r²SCAN+rVV10 predicts that Sc<sub>2</sub>MnS<sub>4</sub>Cl<sub>2</sub> [I4/mmm] (remark: doubtful: the average over energy may be far from the value at the Fermi level itself, and can even change the other way) has an electron spin polarization in an energy window around E<sub>F</sub> of 98.45 %.
GGA-PBEsol gives Al<sub>2</sub>PAs [R3m] (-0.5% strain applied along the [1-100] axis) an a of 3.928 Å, a lattice parameter c of 19.33 Å, a crystallographic density D<sub>x</sub> of 3.072 g/cc, a mean nearest-neighbour distance of 2.390 Å, a minimum distance from P to its nearest neighbors of 2.371 Å and a maximum first-shell P–neighbour separation r<sub>max</sub> of 2.395 Å.
r²SCAN gives AlZr2NbO8 [I-4] (-3% uniaxial strain along [001]) an a of 4.980 Å, a lattice parameter c of 10.13 Å, a crystallographic density D<sub>x</sub> of 5.688 g/cc, a mean nearest-neighbour distance of 1.894 Å, a minimum distance from Zr to its nearest neighbors of 2.116 Å and a maximum first-shell Zr–neighbour separation r<sub>max</sub> of 2.282 Å.
GGA-PBE predicts that RhCo<sub>2</sub> [P-6m2] (+2% [0001] uniaxial strain, lateral dimensions fixed) has a net magnetization of 1.4 μB/atom.
SevenNet-0 (machine-learned potential) gives hexagonal InGaO<sub>3</sub> (+1.5% strain applied along the [0001] axis) an atomic volume of 12 Å3/atom. When unstrained InGaO3 (P63/mmc) is measured, the volume is 11.42 Å³/atom (diffraction).
HSE06@PBE predicts that GeSiO<sub>4</sub> [Ima2] has a theoretical minimum direct band gap of 5.837 eV.
GGA-PBEsol predicts that MnP-type cobalt monophosphide has a formation energy per atom of -0.7 eV per atom. In experiments on it, the formation enthalpy is -146 kJ/mol (298 K).
GGA-PBE predicts that Sc<sub>9</sub>Ni<sub>5</sub>Ge<sub>8</sub> [Immm] has an a of 3.942 Å, a unit cell dimension b of 9.067 Å and a lattice parameter c of 21.10 Å.
HSE06@PBE predicts that GeBi<sub>3</sub>SbTe<sub>7</sub> [P3m1] (-1.5% (0001) biaxial strain) has a theoretical minimum direct band gap of 0.621 eV.
PET-OMAD-S+D3(BJ) (machine-learned potential) gives CdCl<sub>2</sub> (cadmium(II) chloride) [R-3m] a formation energy per atom of -1.2 eV per atom. As measured, it has a formation enthalpy of -93.24 kcal/mol.
MACE-MPA-0 (machine-learned potential) gives Ga<sub>3</sub>O<sub>4</sub>Cl [P4/mmm] (remark: without LO-TO splitting) a maximum zone-center phonon frequency (no LO-TO splitting) of 689 1/cm.
LDA gives cubic ferrosoferric oxide a theoretical band gap E<sub>g</sub> of 0.0 eV.
GGA-PBEsol gives TaRu<sub>2</sub>Co<sub>3</sub> [P3m1] a density of states N(E) averaged over approximately E<sub>F</sub> ± 0.2 eV of 1.121 states/eV per atom, an electron spin polarization in an energy window around E<sub>F</sub> of -5.32 % and a highest spin moment of any atom of 1.245 μB.
r²SCAN+rVV10 predicts that HfMo<sub>2</sub>N<sub>3</sub> [Immm] has a density of states N(E) averaged over approximately E<sub>F</sub> ± 0.2 eV of 0.426 states/eV per atom.
GGA-PBE predicts that rock-salt lithium hydride (-2% (001) biaxial strain) has a theoretical band gap E<sub>g</sub> of 2.6 eV.
HSEsol gives SrV<sub>2</sub>O<sub>6</sub> (strontium metavanadate) [Fm-3m] a theoretical minimum direct band gap of 0.815 eV.
LDA predicts that Ba2NbPbO6 [P4/mmm] (at 2.5 GPa) has a density of states N(E) averaged over approximately E<sub>F</sub> ± 0.2 eV of 0.082 states/eV per atom.
LDA predicts that CuGaSeTe [P4/mmm] has a theoretical band gap E<sub>g</sub> of 0.0 eV. In the lab, CuGaSeTe (I-42d) shows a band gap of 1.4 eV (film, optical transmittance and reflectance).
GGA-PBEsol predicts that Cu<sub>7</sub>Al [R-3m] (-1.6% (11-20) biaxial strain) has an atomic volume of 12 Å3/atom.
GGA-PBEsol predicts that GeSb2Se2Te2 [Imm2] (at 2 GPa) has an atomic volume of 27 Å3/atom.
GGA-PBEsol predicts that cubic K2TeCl6 [Fm-3m] has a theoretical band gap E<sub>g</sub> of 2.4 eV.
PBE+D3(BJ) predicts that WS<sub>2</sub> (tungsten disulphide) [P6<sub>3</sub>/mmc] (-1.5% (0001) biaxial strain) has a lowest ω<sub>opt</sub>(Γ) (< 0 if imaginary) of 30.70 1/cm, an average ε<sub>∞</sub> of 11.53, a long-wavelength refractive index n<sub>∞</sub> averaged over polarisation directions of 3.395 and a signed birefringence (n<sub>ε</sub> − n<sub>ω</sub>) of -1.104. In the lab, WS2 (P63/mmc) shows a size of the birefringence of 1.31 (roughly, optically negative, for light of 1,550 nm, by spectroscopic ellipsometry, on exfoliated multilayer flakes). In the lab, unstrained WS2 (3R, R3m) shows an electronic permittivity of 19 (in the basal plane, 298 K, derived from reflectance at 0.83 um). In the lab, unstrained WS2 (P63/mmc) shows a refractive index of 3.75 (at 1550 nm, in the basal plane, spectroscopic ellipsometry).
GGA-PBEsol gives Pb<sub>2</sub>ZrSnSe<sub>6</sub> [Cm] an atomic volume of 31 Å3/atom.
GGA-PBEsol gives SnGeSi<sub>6</sub>O<sub>16</sub> [C2] (-1% (010) biaxial strain) a hole effective mass (harmonic mean over directions) of 3.215 mₑ, a total energy per atom referenced to zero strain of 0.623 meV/atom and an average of the two in-plane principal stresses (tension taken as positive) of -0.416 GPa.